Calculated properties

tetragonal NaAlTe2 (I4/mcm) by DFT (PBEsol) -> lattice constant a 8.108 Å, lattice constant c 6.778 Å, density 4.549 g/cm³, mean distance to the nearest neighbour 2.833 Å, shortest distance from Te to its first shell of neighbours 2.647 Å, longest distance from Te to its first shell of neighbours 2.647 Å; vs expt.: a = 8.31 Å
tetragonal tungsten trisulfide (P-421m) by rev-vdW-DF2 -> lattice constant a 11.48 Å, lattice constant c 3.754 Å, density 3.756 g/cm³, mean distance to the nearest neighbour 2.178 Å, shortest distance from S to its first shell of neighbours 2.133 Å, longest distance from S to its first shell of neighbours 2.314 Å